scandium chromium germanide (ScCr₂Ge₂) in I4/mmm by DFT (PBEsol) => enthalpy of formation -0.30 eV per atom
arsenic monoselenide in P2₁/c, under 4 GPa pressure by PET-OMAD-S+D3(BJ) (machine-learned potential) => volume 20.3 Å³ per atom [experimental value: AsSe (P21/c) at ambient pressure: volume = 26.68 Å³/atom (diffraction)]
magnesium cadmium zinc selenide (MgCdZnSe₃) in P6₃mc, under 6 GPa pressure by SCAN0 => strong-absorption onset (α = 10 μm⁻¹) 4.623 eV, reflectance at 589 nm 15.13 %, real refractive index (589 nm) 2.273, 589 nm extinction coefficient 0.000, real refractive index (193 nm) 2.991, 193 nm extinction coefficient 1.120
Mg3ZnPb2S4Se2 in P1, +0.75% biaxial strain in the (001) plane by r2SCAN meta-GGA => volume 26.5 Å³ per atom
Au2AgSb in P4/mmm by rMS-RPBEl (remark: doubtful) => DOS within ~0.2 eV of E_F 0.371 states/eV per atom
intermetallic TaCoAg in Cmcm, uniaxially strained by +1.6% along [010] by DFT (PBEsol) => volume 15.0 Å³ per atom
PbMg₂Se₂Te in Immm, uniaxially strained by +0.75% along [001] by HSE06 hybrid DFT => average electron effective mass 0.30 mₑ
Na₂H₄InO₄Cl in P4/nmm by DFT-LDA => average electron effective mass 0.45 mₑ
intermetallic Ba₆NiAu in P3̄1c, using the Ba₆NiCu cell parameters by r2SCAN meta-GGA => B_0 13 GPa
copper mercury titanium sulfide (Cu₂HgTiS₄) in I4̄2m, uniaxially strained by +0.75% along [100] by HSE06 hybrid DFT => average electron effective mass 0.64 mₑ
intermetallic In₂Sn in Fm3̄m, using the In₂Pb cell parameters by r2SCAN meta-GGA => average nearest-neighbour interatomic distance 3.171 Å, average distance from the Sn site to its 8 nearest neighbors 3.171 Å
intermetallic RuRh₃Al₄ in P4/mmm by MACE-MPA-0 (machine-learned potential) => wavenumber of the lowest-lying optical phonon at the Brillouin zone centre (negative if imaginary) 132.0 cm⁻¹
intermetallic TiMnAu₆ in P4/mmm by PBEsol+DMFT => maximum long-time d-shell magnetic moment in the paramagnetic phase 3.881 Bohr magnetons, largest instantaneous d-shell magnetic moment 3.942 Bohr magnetons
SrPbBi4O8 in Cm by MACE-MPA-0+D3(BJ) (machine-learned potential) => enthalpy of formation -1.65 eV per atom
intermetallic Ca₅Au₄Cd in P4/mmm by OFR2 (remark: doubtful: it includes the strain energy of another functional's geometry) => enthalpy of formation -0.66 eV per atom
calcium telluride in Pm3̄m, under 0.5 GPa pressure by HSE06 hybrid DFT => lattice parameter a 3.902 Å, density 4.688 g/cm³, average nearest-neighbour interatomic distance 3.379 Å, distance from tellurium to the closest atom in its first coordination shell 3.379 Å, longest Te–X distance (X = first-shell neighbor) 3.379 Å, ΔV/V -1.142 % [experimental value: CaTe (B1, Fm-3m) at ambient pressure: density = 4.33 g/cm³]